First-principles data

Within r²SCAN, Ti3Co2Cu (space group P-3m1) is found to have a calculated bandgap of 0.00 eV.
Within DD-r²SCANH, monoclinic NaY2AgSe4 (space group #10) (at 3 GPa) is found to have a calculated bandgap of 2.69 eV.
tetragonal CoAgSn4 (space group #123) was studied in HSE03, where its calculated bandgap equals 0.00 eV.
3R-tungsten disulphide (-2.4% uniaxial strain along [1-100]) was studied in LDA, where its calculated bandgap equals 1.10 eV. Experimentally, unstrained WS2 (3R, R3m) has an optical gap of 2.07 eV.
hexagonal YZrZn6 (space group #187) was studied in HSE06, where its calculated bandgap equals 0.00 eV.
Na2LiAg3C6 (space group R32) (+0.75% uniaxial strain along [11-20]) was studied in HSE06, where its calculated bandgap equals 3.08 eV.
Within HSE06, chalcopyrite zinc germanium nitride (-1% biaxial strain in the (001) plane) is found to have a calculated bandgap of 3.10 eV. When unstrained ZnGeN2 (orthorhombic, Pna21) is measured, the band gap is 3.3 eV (direct).
Within HSE06, monoclinic Sr2TiGeO6 (space group #12) (on the lattice of Sr2TiSnO6) is found to have a calculated bandgap of 3.83 eV.
tetragonal indium(III) phosphide (space group #129) was studied in HSE06+D3(BJ), where its calculated bandgap equals 0.00 eV. When InP (F-43m) is measured, the band gap is 1.35 eV (300 K).
AlNiCu2 (space group Pmm2) was studied in MN12-SX, where its calculated bandgap equals 0.00 eV.
orthorhombic ZrTi3N4O2 (space group #38) was studied in HSE06, where its calculated bandgap equals 1.83 eV.
Within rev-vdW-DF2, orthorhombic SiGe (space group #38) is found to have a calculated bandgap of 0.44 eV. In the lab, Si0.5Ge0.5 (alloy, amorphous) shows an optical gap of 1.43 eV (film, hydrogenated a-Si,Ge:H, about 50 at.% Ge, magnetron sputtered, Tauc plot).
Within PBEsol+DMFT, monoclinic Hf2ZrTi3N6 (space group #12) is found to have a calculated bandgap of 0.00 eV.
orthorhombic BeCdSeTe (space group #25) was studied in PBEsol+D3(BJ), where its calculated bandgap equals 0.93 eV.
tetragonal HfIn2Ga (space group #119) (on the lattice of HfIn2Al) was studied in r²SCAN, where its calculated bandgap equals 0.00 eV.
orthorhombic sodium iodate (space group #31) was studied in HSE06, where its calculated bandgap equals 3.18 eV.
rhombohedral MgCdO2 (space group #166) (+2.4% biaxial strain in the (0001) plane) was studied in HSE06, where its calculated bandgap equals 2.70 eV.
Within MS2, cubic potassium hexahydridosilicate (space group #225) is found to have a calculated bandgap of 2.61 eV.
tetragonal La2PSb (space group #123) (on the lattice of La2AsSb) was studied in LDA, where its calculated bandgap equals 0.00 eV.
Within LAK, orthorhombic WMo2 (space group #65) is found to have a calculated bandgap of 0.00 eV.
orthorhombic HfIr (space group #51) was studied in r²SCAN+SOC, where its calculated bandgap equals 0.00 eV.
trigonal TiPt2S2Se4 (space group #156) (-0.5% biaxial strain in the (0001) plane) was studied in HSE06+D3(BJ), where its calculated bandgap equals 0.00 eV.
Within HISS, Ga2Al3P4As (space group Imm2) (-2.4% biaxial strain in the (010) plane) is found to have a calculated bandgap of 2.11 eV.
monoclinic Mo3RuCN3 (space group #6) was studied in PBEsol, where its calculated bandgap equals 0.00 eV.
orthorhombic Br4I3Cl (space group #44) was studied in HSE06+D3(BJ) (remark: doubtful: it relaxed to a cell whose proportions differ from the given one's by over 8%), where its calculated bandgap equals 2.08 eV.
Within HSE06, tetragonal Cu2InGaSe4 (space group #121) is found to have a calculated bandgap of 0.85 eV.
Within HSE06, KGaS2 (space group I4/mcm) is found to have a calculated bandgap of 4.06 eV.
Within r²SCAN, cubic Nb3WO8 (space group #221) is found to have a calculated bandgap of 0.00 eV.
Within r²SCAN, Sc5GaN6 (space group P2/m) is found to have a calculated bandgap of 0.70 eV.
tetragonal Al3BN2P2 (space group #115) was studied in PBE0-1/3, where its calculated bandgap equals 2.36 eV.
rhombohedral Ge2Sn7C (space group #160) was studied in HSE06, where its calculated bandgap equals 0.00 eV.
Within HSE06, orthorhombic GaAlO3 (space group #31) is found to have a calculated bandgap of 4.35 eV. As measured, GaAlO3 (alloy, R-3c) has a band gap of 6.45 eV (film, XPS energy-loss onset).